{"formula": "yttrium nickel borocarbide", "sg": "I4/mmm, #139", "xc": "r2SCAN", "ρλ along the c-axis [10⁻¹⁶ Ω m²]": 11.45}
{"formula": "LiNbO2", "sg": "P63/mmc", "xc": "optB86b-vdW", "hole effective mass (harmonic mean over directions) [mₑ]": 0.643}
{"formula": "hexagonal sodium antimonide", "sg": "P6_3/mmc, #194", "xc": "PBEsol", "G_VRH [GPa]": 12.87, "polycrystalline Young's modulus (Hill) [GPa]": 31.96, "C11 [GPa]": 43.86, "C12 [GPa]": 15.49, "C13 [GPa]": 4.67}
{"formula": "zincblende beryllium selenide", "sg": "F-43m, #216", "case": "-0.75% uniaxial deformation along [111]", "xc": "r2SCAN", "calculated band-gap energy [eV]": 3.1, "lab value": "unstrained BeSe (F-43m): band gap 4.2 eV"}
{"formula": "LiAlGe", "sg": "P4/nmm, #129", "xc": "PBEsol", "E_form [eV per atom]": -0.2}
{"formula": "ordered ZnS0.5Te0.5", "sg": "P-4m2, #115", "xc": "PBEsol", "incompressibility [GPa]": 62}
{"formula": "antiperovskite Ca3GeN", "xc": "r2SCAN", "polycrystalline Poisson's ratio ν (Hill average)": 0.228, "longitudinal wave velocity of the polycrystalline aggregate [km/s]": 6.065, "polycrystalline shear wave velocity [km/s]": 3.600, "ΘD (elastic) [K]": 423.6}
{"formula": "fcc scandium dihydride", "xc": "PBEsol", "volume per atom [Å³ per atom]": 9, "lab value": "volume 9.12 Å³/atom (diffraction)"}
{"formula": "fluorite calcium fluoride", "xc": "PET-OMAD-S (machine-learned potential)", "G_VRH [GPa]": 43.43, "polycrystalline Young's modulus (Hill) [GPa]": 110.9, "C11 [GPa]": 164.7, "C12 [GPa]": 41.74, "C44 [GPa]": 34.31, "polycrystalline Poisson's ratio ν (Hill average)": 0.277, "lab value": "shear modulus 42.7 GPa (298 K, ultrasonic pulse superposition), Young's modulus 111 GPa (polycrystal, coarse-grained), C11 164 GPa (cubic, single crystal, 298 K), C12 43.98 GPa (single crystal, 298 K), C44 34.7 GPa (fluorite, single crystal, 293 K, ultrasonic), Poisson's ratio 0.28 (single crystal, typical value)"}
{"formula": "LaIrSi3", "sg": "I4mm, #107", "case": "(001)-plane biaxial strain: +1%", "xc": "PBEsol", "density of states within about 0.2 eV of the Fermi energy [states/eV per atom]": 0.333, "isotropically averaged Drude plasma energy [eV]": 3.998, "ab-plane unscreened plasma frequency [eV]": 4.008, "intraband plasma frequency ωp (E ∥ c) [eV]": 3.976, "mean ρ0 × λ over crystal directions [10⁻¹⁶ Ω m²]": 18.21, "ρ0λ within the basal plane [10⁻¹⁶ Ω m²]": 18.51}
{"formula": "zincblende indium phosphide", "sg": "F-43m, #216", "case": "(111)-plane biaxial strain: +1.5%", "xc": "WC", "calculated smallest direct gap [eV]": 0.333, "lab value": "unstrained InP (zincblende, F-43m): band gap 1.42 eV (0 K)"}
{"formula": "body-centered cubic molybdenum", "xc": "PBE", "volume per atom [Å³ per atom]": 16, "lab value": "volume 15.58 Å³/atom (diffraction)"}
{"formula": "BeZnSeTe", "sg": "P3m1, #156", "case": "(0001)-plane biaxial strain: -1.5%", "xc": "LDA", "volume per atom [Å³ per atom]": 21}
{"formula": "TiMoCu2", "sg": "P-6m2, #187", "xc": "PBEsol", "remark": "without LO-TO splitting", "highest Γ-point phonon frequency [1/cm]": 254}
{"formula": "graphite (carbon)", "sg": "P6_3/mmc, #194", "case": "(0001)-plane biaxial strain: -0.5%", "xc": "GFN1-xTB (tight binding)", "volume per atom [Å³ per atom]": 8, "lab value": "unstrained C (P63/mmc): volume 8.82 Å³/atom (diffraction)"}
{"formula": "low quartz (silica)", "xc": "Tersoff (force field)", "volume per atom [Å³ per atom]": 14, "lab value": "volume 12.58 Å³/atom (diffraction)"}